Calculations on Zn6S4SeTe [P3m1] with AM05 yield a volume of 21.3 Å3/atom.
Calculations on CdSc2SnO6 [P-6m2] with r2SCAN meta-GGA yield a volume of 13.3 Å3/atom.
With DFT (PBE), we obtain for TaRu3 [Pm-3m] a volume of 14.9 Å3/atom.
With MACE-MPA-0 (machine-learned potential), we obtain for hafnium silicate (HfSiO4) [P21] a volume of 20.5 Å3/atom. Experiment gives HfSiO4 (I41/amd) a volume of 10.73 Å³/atom (diffraction).
Calculations on RhPt [P-6m2] (at 8 GPa) with DFT (PBEsol) yield a volume of 14.0 Å3/atom.
With PET-MAD-S 1.6 (machine-learned potential), we obtain for Si2GeSn [P3m1] (+1.2% biaxial strain in the (10-10) plane) a volume of 24.7 Å3/atom.
Calculations on YSc [P-6m2] with DFT (PBE) yield a volume of 28.7 Å3/atom.
With DFT (PBEsol), we obtain for CaSnO3 [R-3] a volume of 13.4 Å3/atom. Experimentally, CaSnO3 (R-3) has a volume of 13.29 Å³/atom (diffraction).
With MACE-MPA-0 (machine-learned potential), we obtain for Zn2GeSiN4 [P21] (-1% uniaxial strain along [100]) a volume of 11.2 Å3/atom.
Calculations on MgCd4Zn3O8 [Pm] (+2.4% uniaxial strain along [001]) with r2SCAN meta-GGA yield a volume of 14.1 Å3/atom.
Calculations on Cu6InSn [Pmm2] with r2SCAN meta-GGA yield a volume of 14.9 Å3/atom.
With MACE-MPA-0 (machine-learned potential), we obtain for Hf8O13 [R-3] a volume of 14.3 Å3/atom.
With DFT (PBE), we obtain for BiPb2TaO6 [Fm-3m] a volume of 15.9 Å3/atom.
Calculations on MgHg5S3Se3 [Pm] with DFT (PBE) yield a volume of 28.7 Å3/atom.
Calculations on Cu3Au-type AuAg3 with PW91 yield a volume of 17.7 Å3/atom.
With DFT (PBEsol), we obtain for BaCaTi2O6 [Amm2] a volume of 12.1 Å3/atom.